Simulation summary

compound  symmetry  system  functional  remark  average volume per atom [A^3/atom]  experiment
cubic cadmium titanate  -  -  PET-OMat-S (machine-learned potential)  -  11.8  volume = 10.55 Å³/atom (diffraction)
strontium titanate  R3m, no. 160  -  DFT (PBEsol)  -  11.9  SrTiO3 (Pm-3m): volume = 11.91 Å³/atom (diffraction)
Zn4S3Te  Cm  at 4 GPa  Stillinger-Weber (force field)  -  21.2  -
C54 titanium disilicide  Fddd, no. 70  -3% equibiaxial strain in (010)  DFT (PBE)  -  13.4  unstrained TiSi2 (Fddd): volume = 14.14 Å³/atom (diffraction)
K2AgSbF6  Fm-3m, no. 225  -  PET-OMat-S (machine-learned potential)  -  19.6  -
tetragonal copper(I) iodide  -  -  PET-OMAD-S+D3(BJ) (machine-learned potential)  -  23.2  CuI (F-43m): volume = 29.08 Å³/atom (diffraction)
calcium iodide  P63mc, no. 186  -  PBEsol+D3  -  38.0  -
ordered Cd0.2Zn0.8O  Cm, no. 8  -  PET-OMat-S (machine-learned potential)  -  13.2  -
BaTi2HfO6  P4/mmm, no. 123  -  DFT (r2SCAN)  -  11.8  -
15R-silicon carbide  -  -  DFT-LDA  -  10.4  SiC (P3m1): volume = 10.34 Å³/atom (diffraction)
wurtzite InSb  P63mc  -  TPSS  -  35.9  InSb (F-43m): volume = 34.12 Å³/atom (diffraction)
AgSbS2  R3m  -  MACE-MPA-0 (machine-learned potential)  -  26.6  AgSbS2 (C2/c): volume = 23.17 Å³/atom (diffraction)
TaVC2  P-6m2, no. 187  [0001] axis strained uniaxially by +1%  DFT (PBE)  -  10.2  -
ordered Hg0.5Zn0.5S  P3m1, no. 156  under 6 GPa  DFT-LDA  -  20.1  -
SiGa  I-4m2, no. 119  -  PET-OMat-S (machine-learned potential)  -  17.2  -
hexagonal close-packed zinc  -  -  revTPSS  doubtful: it relaxed to a cell whose proportions differ from the given one's by over 8%  13.2  volume = 15.21 Å³/atom (diffraction)
indium monosulfide  P63mc, no. 186  -  PBE+D3(BJ)  -  26.3  InS (Pnnm): volume = 23.29 Å³/atom (diffraction)
Li5AgO2S  P4/mmm  +1.5% uniaxial strain along [100]  MACE-MPA-0 (machine-learned potential)  -  14.1  -
GeSi3C3Sn  Pm, no. 6  -  DFT (PBE)  -  15.7  -
BaHfN2  R3m  +2.4% biaxial strain in the (0001) plane  PW91  -  20.8  -
ordered In0.6Ga0.4P  R3m, no. 160  [11-20] axis strained uniaxially by -1.5%  DFT (PBEsol)  -  23.1  -
cobalt(II) iodide  P-3m1, no. 164  under 0.5 GPa  DFT-LDA  -  23.6  -
MgCdZn2Te4  P3m1, no. 156  -  DFT (PBE)  -  32.4  -
Fe6SnPb2Si3  P3m1  -  DFT (PBEsol)  -  15.1  -
antifluorite magnesium germanide  Fm-3m, no. 225  -  SevenNet-0 (machine-learned potential)  -  22.0  -
BaMn4InO7  Cmc21  -  PBE+U  -  14.6  -
Heusler Co2MnSb  Fm-3m  -  MACE-MPA-0 (machine-learned potential)  -  13.5  -
MnCoB2  Pmn21, no. 31  -  DFT (PBE)  -  8.0  -
In2GaAlN4  Cm, no. 8  -  PET-MAD-S 1.6 (machine-learned potential)  -  13.2  -
FePtPd3Ni3  P-4m2, no. 115  -  EAM (force field)  -  13.0  -
Sr2ZrSnO6  P4/m  -1% biaxial strain in the (110) plane  PET-OMat-S (machine-learned potential)  -  13.8  -
GeSiAs2O  Cc, no. 9  -3.6% equibiaxial strain in (100)  PET-MAD-S 1.6 (machine-learned potential)  -  19.4  -